Li8CuTa7O24 (P1, No. 1) / r²SCAN / formation energy per atom -2.5 eV/atom
Ta2Se (P-3m1, No. 164) / optB86b-vdW / net spin moment 0.0 μ_B/atom
BaGa2SiS6 (P1, No. 1) / G₀W₀@r2SCAN (with r2SCAN's spin-orbit coupling added) / calculated smallest direct gap from G0W0 with spin-orbit coupling 4.48 eV / lowest direct bandgap relative to the fundamental bandgap (one-shot GW with spin-orbit interaction) 0.15 eV
In2SnTe (Cmcm, No. 63) / r2SCAN+rVV10 / net spin moment 0.0 μ_B/atom
Co2ZrSn (P4/mmm) / r²SCAN / volume per atom 16 Å^3/atom; vs measured: Co2ZrSn (Fm-3m): volume = 15.13 Å³/atom (diffraction)
ordered MgSe0.75S0.25 (R3m, No. 160), interstitial Li atom (Li_i) / the study of a defect (r2SCAN+rVV10, against HSE06's band edges) / defect formation energy E_f (EF at midgap, most favorable chemical potentials) -0.57 eV / energy to form the interstitial from its elemental reservoir at a mid-gap Fermi level -1.23 eV
Ti47TaIn16 (Cm) / r²SCAN / volume per atom 18 Å^3/atom
Ba3Sn2O7 (I4/mmm) / r2SCAN+rVV10 / formation energy per atom -2.6 eV/atom